Task: estimate the DFT-PBE result for Mn2Ti (space group P63/mmc).
Answer: formation enthalpy -0.26 eV per atom
In experiments on it, the formation enthalpy is -0.3 eV per atom (give or take 0.023, at 298 K, by drop calorimetry).

Task: estimate the vdW-DF2 result for chalcopyrite CuGaTe2 (space group I-42d).
Answer: shear modulus of a randomly oriented polycrystal 19.1 GPa, Young's modulus (isotropic average) 48.7 GPa, isotropic Poisson ratio ν 0.272, C11 52.1 GPa, C12 27.6 GPa and C13 27.4 GPa
Experimentally, CuGaTe2 (I-42d) has a Young's modulus of 60.4 GPa (chalcopyrite, ultrasound).